{"compound": "Al2TiO5", "space_group": "P-1", "method": "r²SCAN", "total (electronic + ionic) dielectric constant": 14.8}
{"compound": "ScCu₇As", "space_group": "P4/nmm, No. 129", "system": "spin-orbit: if heavy", "method": "r²SCAN", "r2SCAN electron-phonon resistivity at room temperature in the lowest-resistivity direction, including any SOC correction [μΩ-cm]": 9.38, "resistivity along the most resistive direction divided by that along the least resistive (r²SCAN, any spin-orbit correction included)": 2.71, "Ziman resistivity ρe-ph at T = 77 K (r²SCAN plus SOC correction, if any) [μΩ-cm]": 1.75, "(1/ρ)(dρ/dT) of the phonon-limited resistivity at room temperature in r2SCAN with any SOC correction [% per K]": 0.366, "Drude relaxation time at room temperature (r2SCAN, with any spin-orbit correction) [fs]": 17.8, "ωp (r2SCAN + SOC correction, if any) [eV]": 4.81}
{"compound": "LiMgGa(210) slab", "space_group": "Pnma, No. 62", "method": "r²SCAN", "work function [eV]": 3.75}
{"compound": "Ba₂SrMoO₆", "space_group": "P2₁/c, No. 14", "method": "a learned potential, quasi-harmonic to first order, on a structure that the potential relaxed and DFT didn't", "αL (directional avg., 300 K, ML potential) [×10⁻⁶ K⁻¹]": 7.3, "mean linear thermal expansion coefficient from 300 to 1000 K predicted by a machine-learning potential [×10⁻⁶ K⁻¹]": 8.3, "Grüneisen parameter γ at room temperature (MLIP)": 1.14, "thermal pressure coefficient at room temperature from a machine-learning potential [MPa/K]": 2.51}
{"compound": "hexagonal Ta₂N", "space_group": "P3̄1m, No. 162", "method": "Meep, on r2SCAN", "WGP extinction ratio at 365 nm [dB]": 35.5, "wire-grid transmittance T at λ = 365 nm [%]": 64}
{"compound": "Gd₂O₃", "space_group": "C2/m, No. 12", "method": "r²SCAN", "enthalpy of formation [eV atom⁻¹]": -3.69, "measured": "Gd2O3 (Ia-3): formation enthalpy -1818 kJ/mol"}
{"compound": "InTaF₆", "space_group": "R3̄, No. 148", "method": "HSE", "theoretical minimum direct band gap [eV]": 4.56, "theoretical band gap in the presence of spin-orbit coupling [eV]": 4.45}
{"compound": "Sc2O3", "space_group": "R-3c", "method": "r²SCAN", "average volume per atom [Å^3/atom]": 11.7, "measured": "Sc2O3 (Ia-3): volume 11.92 Å³/atom (diffraction)"}
{"compound": "CsKHgGe", "space_group": "Pnma, No. 62", "method": "G0W0@r2SCAN", "G0W0 onset of fast impact ionisation for electrons [eV]": 2.7, "theoretical G0W0 quasiparticle gap used in the ionisation rate calculation [eV]": 0.50, "fast impact ionisation onset E_onset for holes (G₀W₀) [eV]": 1.5, "G0W0 electron lifetime at 15 eV above the CBM [fs]": 0.47}
{"compound": "zircon-type TaBO₄", "system": "temperature: 300", "method": "Boltzmann equation in the hybrid HSE06", "direction-averaged lattice thermal conductivity κ_lat at room temperature from the HSE06 phonon BTE [W/(m K)]": 48.40, "lattice thermal conductivity along the least conductive direction at room temperature (BTE, HSE06) [W/(m K)]": 44.70, "HSE06 Boltzmann-transport lattice thermal conductivity anisotropy (highest/lowest direction) at room temperature": 1.25, "mean frequency-normalised phonon linewidth at room temperature from HSE06 Boltzmann transport [%]": 0.62, "off-diagonal share of the lattice thermal conductivity at room temperature in an HSE06 BTE calculation [%]": 0.94}
{"compound": "YRh₂Si₂", "space_group": "I4/mmm, No. 139", "method": "r²SCAN", "bulk resistivity at room temperature [μΩ-cm]": 18.8}
{"compound": "MgSi10C10", "space_group": "R3m", "system": "temperature: 300", "method": "r²SCAN", "r2SCAN Boltzmann-transport lattice thermal conductivity κl along the best-conducting direction at room temperature [W/(m K)]": 135.10, "isotropic average of the lattice thermal conductivity tensor at room temperature without isotopic disorder (phonon Boltzmann equation, r2SCAN meta-GGA) [W/(m K)]": 122.58, "four-phonon contribution to the total scattering rate of heat-carrying phonons at room temperature (BTE, r2SCAN) [%]": 4.9, "r2SCAN BTE mean free path Λ50 at 50% thermal conductivity accumulation at room temperature [nm]": 90.8, "lattice thermal conductivity along the a axis at room temperature from the Boltzmann transport equation with r2SCAN [W/(m K)]": 135.10, "lattice thermal cond. κ_latt ∥ b (T = 300 K, r2SCAN, Boltzmann eq.) [W/(m K)]": 135.10}